compound & symmetry & system & theory & result & experiment \\
\hline
zinc-blende InAs & F$\bar{4}$3m, No. 216 & -4.5% biaxial (001) strain at constant perpendicular cell length & PBEsol+D3 & E(ε) − E(0) 50.25 meV/atom; mean in-plane stress (negative in compression) -7.148 GPa & - \\
MgGeP$_{2}$ & Pna2$_{1}$, No. 33 & - & MS2 & harmonic mean of the directional hole effective masses 0.398 m0 & - \\
TaWCo$_{6}$ & P$\bar{6}$m2, No. 187 & (0001) plane strained biaxially by +1.5% & GGA-PBE & theoretical band gap E$_{g}$ 0.0 eV & - \\
K2O & Fm-3m & - & r²SCAN & V/N 22 Å³ per atom & volume 22.22 Å³/atom (diffraction) \\